crystal; symmetry; system; theory; cell volume per atom [Å³/atom]; measured
Ni3Ca2As; R-3m; -; PET-OMat-S (machine-learned potential); 16.1; -
Au3Pt2Y3; P-62m; -; BEEF-vdW; 22.1; -
Ba3ScCo2O9; P-3m1; -; CHGNet 0.3.0 (machine-learned potential); 13.4; -
ZnHg3S2Te2; P3m1; -; Stillinger-Weber (force field); 27.8; -
Ni3Pt2CoSi6; P4mm; -0.5% axial strain in the [110] direction; DFT-PBEsol; 12.4; -
Hf2V2SiGe; Cmmm; -; DFT-r2SCAN; 16.1; -
ScKTe2; P63/mmc; -; DFT-r2SCAN; 32.7; -
L12 Pt3In; Pm-3m; -1.6% uniaxial strain along [110]; PET-OMAD-S (machine-learned potential); 15.8; unstrained Pt3In (Pm-3m): volume 15.86 Å³/atom (diffraction)
SnAl5Pd3Ru3; Cmm2; under biaxial strain of +1% in the (001) plane; MACE-MPA-0 (machine-learned potential); 14.7; -
Al6TaTi; C2/m; -; DFT-PBEsol; 15.6; -
TaTiO4; P2/c; -; SevenNet-l3i5 (machine-learned potential); 11.4; -
Fe3N2; I4/mmm; ferromagnetic (110) sheets with alternating magnetization; DFT-PBEsol; 8.8; -
ZrBa2GeO6; P4/mmm; P4/mmm ordering, 67% unlike pairs; DFT-r2SCAN; 13.4; -
GaCuMg2Se4; Aem2; -; DFT-PBEsol; 23.7; -
ZnHg4SeTe4; I-4m2; under biaxial strain of +2% in the (001) plane; DFT-PBEsol; 32.4; -
2H-ScCuO2; P63/mmc; +0.75% uniaxial strain along [0001]; DFT-PBEsol; 12.6; unstrained ScCuO2 (P63/mmc): volume 12.74 Å³/atom (290 K, diffraction)